Computed values

r2SCAN meta-GGA predicts that the copper nickel selenide CuNi<sub>2</sub>Se<sub>6</sub> (space group Pnnm) has a formation energy of -0.26 eV per atom.
r2SCAN meta-GGA predicts that the calcium lutetium oxide Ca<sub>3</sub>Lu<sub>2</sub>O<sub>6</sub> (space group P-3m1) has a formation energy of -3.46 eV per atom.
r²SCAN+rVV10 gives Sr3GeO4(O2) (space group Cmc21) a formation energy of -2.55 eV per atom.
r2SCAN meta-GGA predicts that the niobium boride Nb<sub>3</sub>B<sub>2</sub> (space group P4/mbm) has a formation energy of -0.71 eV per atom.
HSE06 hybrid DFT predicts that As1 Cu3 S4 (space group I-42m) has a formation energy of -0.30 eV per atom. In the lab, As1 Cu3 S4 (Pmn21) shows a formation enthalpy of -172.2 kJ/mol (powder, 298 K, EMF).
optB86b-vdW gives 2H-WSeS (space group P6<sub>3</sub>mc) a formation energy of -0.72 eV per atom.
r²SCAN+rVV10 gives the tantalum nickel telluride TaNi<sub>2</sub>Te<sub>2</sub> (space group Pnma) a formation energy of -0.39 eV per atom.
r2SCAN meta-GGA predicts that the lithium hafnium nitride LiHf<sub>2</sub>N<sub>3</sub> (space group C2/m) has a formation energy of -1.76 eV per atom.
r²SCAN+rVV10 gives Ga1 Li4 S8 V1 Zn2 (space group C2) a formation energy of -1.13 eV per atom.
r²SCAN+rVV10 gives the Ti-V-Ga compound TiVGa<sub>6</sub> (space group P4/mmm) a formation energy of -0.32 eV per atom.
r2SCAN meta-GGA predicts that the strontium lanthanum aluminum oxide SrLaAlO<sub>4</sub> (space group P4<sub>2</sub>/nmc) has a formation energy of -3.45 eV per atom.
r2SCAN meta-GGA gives the cobalt platinum silicide Co<sub>7</sub>Pt<sub>24</sub>Si (space group Pm-3m) a formation energy of -0.15 eV per atom.
r2SCAN meta-GGA gives Ca2 Li3 N4 P1 (space group P2<sub>1</sub>/m) a formation energy of -1.05 eV per atom.
HSEsol gives the copper scandium aluminum oxide Cu<sub>7</sub>ScAl<sub>6</sub>O<sub>14</sub> (space group R-3) a formation energy of -2.29 eV per atom.
r2SCAN meta-GGA predicts that Al1 Ga1 O6 Te1 (space group P4<sub>2</sub>nm) has a formation energy of -2.02 eV per atom.
r²SCANh gives O48 Sb15 Ta1 W8 (space group P1) a formation energy of -1.83 eV per atom.